| compound | space group | case | method | volume [Å³/atom] | measured |
|---|---|---|---|---|---|
| NaAgF4 | C2/m | - | DFT (r2SCAN) | 13.5 | NaAgF4 (I4/mcm): volume = 13.50 Å³/atom (diffraction) |
| Mo3PoTe5 | P31m | - | r2SCAN+D4 | 26.8 | - |
| LiRuF6 | R-3 | - | r2SCAN+rVV10 | 11.7 | - |
| LiOsO3 (lithium osmate) | R-3 | - | DFT (r2SCAN) | 10.8 | - |
| Na3Ag2V3F22 | P-1 | - | r2SCAN+U+rVV10 | 13.8 | - |
| Na2LaBiS4 | C2 | - | r2SCAN+rVV10 | 24.2 | - |
| MgSe | P4332 | - | r2SCAN+rVV10 | 42.5 | - |
| RaCeO3 | Imma | - | DFT (r2SCAN) | 17.8 | - |
| Na7LiGe4O12 | P2/m | - | DFT (r2SCAN) | 10.1 | - |
| Ba5Bi2O6I4 | C2/m | - | r2SCAN+rVV10 | 32.6 | - |
| MnPtGe | Pnma | no spin | DFT (r2SCAN) | 13.5 | - |
| Gd2Pt17 | R-3m | - | DFT (PBE) | 18.0 | - |
| MgB2O4 | C2/c | - | r2SCAN+rVV10 | 9.6 | - |
| RbBeAs | C2/m | - | r2SCAN+rVV10 | 26.0 | - |
| K2ThAs2 | P-3m1 | - | DFT (PBE) | 40.9 | - |
| Ti5Mo5Ge2B4 | I4 | - | DFT (r2SCAN) | 13.0 | - |
| Sr2FeO3Cl | I4mm | - | r2SCAN+U | 17.2 | Sr2FeO3Cl (P4/nmm): volume = 15.72 Å³/atom (diffraction) |
| Sc3Bi | P63/mmc | - | DFT (r2SCAN) | 23.6 | - |
| ordered HfI0.5Cl2.5 | Amm2 | - | r2SCAN+rVV10 | 28.6 | - |
| KYHgSn | F-43m | - | DFT (r2SCAN) | 29.1 | - |
| Ba2FeOsO6 | C2/m | - | r2SCAN+U | 14.8 | - |
| Na2Ni3Fe2O10 | C2 | - | DFT (r2SCAN) | 11.6 | - |
| CrMnAs | P4/nmm | - | r2SCAN+rVV10 | 15.8 | - |
| La2Pt3Si5 | Ibam | - | DFT (r2SCAN) | 18.1 | - |